Within PET-MAD-S 1.6 (machine-learned potential), LaRu2Cd2B in P4/mmm (+1.5% biaxial strain in the (001) plane) is found to have an atomic volume of 18.5 Å³ per atom.
Within MACE-MPA-0 (machine-learned potential), Al4 Ga4 N5 P3 in Pm (under uniaxial strain of -1.5% in the [001] direction) is found to have an atomic volume of 14.2 Å³ per atom.
Within rev-vdW-DF2, C1 Si1 Sn2 in P-6m2 is found to have an atomic volume of 24.3 Å³ per atom.
Within r2SCAN meta-GGA, chalcopyrite AgInS<sub>2</sub> in I-42d (-2% isotropic strain within the (110) plane) is found to have an atomic volume of 24.2 Å³ per atom. Experimentally, unstrained AgInS2 (I-42d) has a volume of 24.16 Å³/atom (diffraction).
Ge2 Sc2 Te5 in P-3m1 (at 6 GPa) was studied in rev-vdW-DF2, where its atomic volume equals 25.4 Å³ per atom.
C2 Ta1 Zr1 in R-3m was studied in PET-MAD-S 1.6 (machine-learned potential), where its atomic volume equals 12.0 Å³ per atom.
Within MACE-MPA-0 (machine-learned potential), Ag1 In1 Sn2 in P-6m2 is found to have an atomic volume of 27.1 Å³ per atom.
GdScO3 in P3m1 was studied in MACE-MPA-0 (machine-learned potential), where its atomic volume equals 13.0 Å³ per atom. When GdScO3 (Pnma) is measured, the volume is 12.47 Å³/atom (diffraction).
La1 O6 Sc2 Y1 in P4/mmm was studied in SevenNet-0 (machine-learned potential), where its atomic volume equals 13.3 Å³ per atom.
Within DFT (PBEsol), Co2 Ni5 Pt1 in P4/mmm is found to have an atomic volume of 11.1 Å³ per atom.
As1 In2 P1 in R3m was studied in rSCAN, where its atomic volume equals 27.0 Å³ per atom.
Within PET-OMat-S (machine-learned potential), Al2 Co1 Cu1 in Fm-3m is found to have an atomic volume of 12.4 Å³ per atom.